Computed values

Within GGA-PBEsol, CsAuSe (No. 63) (+2.25% (001) biaxial strain, out-of-plane dimension fixed) is found to have a directionally averaged hole effective mass (harmonic mean) of 0.791 m_e, a strain energy of 3.010 meV/atom and a mean in-plane stress σ∥ (positive = tensile) of 0.586 GPa.

HfMoCN (No. 160) was studied in revPBE (remark: doubtful: it includes the strain energy of another functional's geometry), where its formation energy equals -0.77 eV atom⁻¹.

Ga4TeSe2S (No. 156) (-1% uniaxial strain parallel to [11-20]) was studied in LDA (remark: doubtful: the gap is so narrow that the bands may be crossed or inverted), where its calculated band gap Eg equals 0.10 eV.

Within PET-OMAD-S (machine-learned potential), GeSc2Se2Te2 (I-4m2) (+3% uniaxial strain along [100]) is found to have a strain energy of 8.626 meV/atom and an axial stress under uniaxial loading (tensile positive) of 3.389 GPa.

Within GGA-PBEsol, NbVO5 (No. 8) is found to have a cell volume per atom of 12.9 Å^3/atom.

Within r²SCAN, TaWN2 (No. 25) (+1.5% (001) biaxial strain, out-of-plane dimension fixed) is found to have a calculated band gap Eg of 0.00 eV.

Within MACE-MPA-0 (machine-learned potential), silver cobaltite (No. 166) (fixed NaCoO2 cell) is found to have a stiffness matrix element C11 of 371.9 GPa, a stiffness matrix element C12 of 221.9 GPa, a stiffness matrix element C13 of 291.2 GPa, a stiffness matrix element C33 of 404.1 GPa and a stiffness matrix element C44 of -10.57 GPa.

EuGa3Al (No. 107) was studied in SevenNet-0 (machine-learned potential) (remark: without LO-TO splitting), where its top zone-centre optical mode equals 285 cm^-1.

Within rev-vdW-DF2, W3MoSe4Te4 (No. 6) (+2.4% uniaxial strain parallel to [100]) is found to have a longest Se–neighbour distance in the first coordination sphere of 2.573 Å and a mean ε_trans of -0.492 %.

Within r²SCAN, ZrWSn2S8 (No. 12) ([010]–[001] shear strain: +2.25%) is found to have a D(E) averaged from about 0.4 eV below to about 0.4 eV above EF of 0.357 states/eV per atom, a strain energy of 0.663 meV/atom and a shear stress τ of 0.402 GPa.

Na2ThF6 (No. 189) was studied in SevenNet-0 (machine-learned potential), where its stiffness matrix element C44 equals 22.20 GPa, its Voigt-Reuss-Hill Poisson ratio ν_VRH equals 0.319, its longitudinal acoustic velocity (polycrystalline average) equals 3.820 km s⁻¹, its transverse wave speed cT in a polycrystalline solid equals 1.970 km s⁻¹ and its elastic Debye temperature θD equals 275.0 K.

BaFe2NbO6 (R3) was studied in SevenNet-0 (machine-learned potential), where its bulk elastic modulus equals 93 GPa.

GaAlB2N4 (No. 8) (+1.2% biaxial strain parallel to (001)) was studied in GGA-PBEsol, where its longest N–neighbour distance in the first coordination sphere equals 1.851 Å and its out-of-plane strain normal to (001) equals -0.633 %.

Within HSE06, MoVS4 (No. 187) (-3.6% biaxial strain parallel to (0001)) is found to have a maximum local spin moment of 0.929 μ_B.

A sheet of MoS2 (-1.6% uniaxial strain in its plane, at right angles to a shortest lattice vector) was studied in GGA-PBEsol, where its strain energy equals 3.312 meV/atom and its σ2D (uniaxial, tensile positive) equals -2.240 N/m.

Within PBE+U, SrTi3O6 (No. 123) is found to have a calculated band gap Eg of 1.04 eV.

Ag2GaAlO4 (No. 164) was studied in GGA-PBEsol (remark: without LO-TO splitting), where its top zone-centre optical mode equals 722 cm^-1.

Within LDA, SnSi2Ge3 (No. 44) (-3% [010] uniaxial strain, lateral dimensions fixed) is found to have a lowest zone-center optical phonon frequency (negative if imaginary) of 57.97 cm^-1.

As measured, CsCl (Pm-3m) has a bulk modulus of 17.3 GPa (CsCl structure, 300 K). Within GGA-PBEsol, alpha-caesium chloride (No. 221) is found to have a bulk elastic modulus of 19 GPa.

LiCuO2 (C2/m) (at 5 GPa) was studied in optB88-vdW (remark: doubtful: the gap is so narrow that the bands may be crossed or inverted), where its calculated direct band gap equals 0.582 eV.

half-Heusler ZrCoSb (No. 216) was studied in LDA (remark: without LO-TO splitting), where its top zone-centre optical mode equals 245 cm^-1.

MgZnTe2 (P-4m2) (+1.6% biaxial strain in the (110) plane) was studied in GGA-PBE, where its unit cell dimension a equals 4.465 Å, its cell length c equals 6.491 Å, its volumetric mass density equals 4.427 g/cm³, its mean distance to the closest neighbouring atom equals 2.734 Å, its minimum distance from Mg to its nearest neighbors equals 2.815 Å and its longest Mg–neighbour distance in the first coordination sphere equals 2.815 Å.

strontium boride (No. 221) (-1.6% uniaxial strain parallel to [110]) was studied in PET-OMAD-S (machine-learned potential), where its lowest zone-center optical phonon frequency (negative if imaginary) equals 191.1 cm^-1.

Within GGA-PBEsol, cubic strontium zirconium oxide (No. 221) (remark: doubtful) is found to have a directionally averaged hole effective mass (harmonic mean) of 1.232 m_e.

In experiments on unstrained GaN (P63mc), the volume is 11.52 Å³/atom (diffraction). wurtzite GaN (P63mc) (+1% biaxial strain in the (0001) plane) was studied in r²SCAN, where its cell volume per atom equals 11.5 Å^3/atom.

Measurements on GaAs (ZnS type, F-43m) find a band gap of 1.35 eV (298 K). SC16 gallium(III) arsenide (No. 205) was studied in PBE0 (remark: doubtful: the k-mesh, or the interpolation on it, may be too coarse), where its calculated direct band gap equals 0.603 eV.

Within PET-OMAD-S (machine-learned potential), B2Te5 (No. 87) is found to have a cell volume per atom of 25.4 Å^3/atom.

CaF2-type cobalt disilicide was studied in LDA (VWN), where its D(E) averaged from about 0.2 eV below to about 0.2 eV above EF equals 0.339 states/eV per atom and its mean magnitude of the group velocity on the Fermi surface equals 7.546 10⁵ m/s.

Ga2AlP2As (No. 156) was studied in PET-OMat-S (machine-learned potential), where its cell volume per atom equals 21.8 Å^3/atom.

Within GGA-PBE, Rb2KCoPb4 (No. 59) is found to have a net magnetization of 0.18 Bohr magnetons per atom.

Within LDA, ZrTi3O8 (No. 10) (-3% biaxial strain parallel to (010)) is found to have a calculated direct band gap of 1.960 eV.

RbGaTe2 (No. 194) was studied in GGA-PBEsol (remark: doubtful), where its D(E) averaged from about 0.2 eV below to about 0.2 eV above EF equals 0.216 states/eV per atom.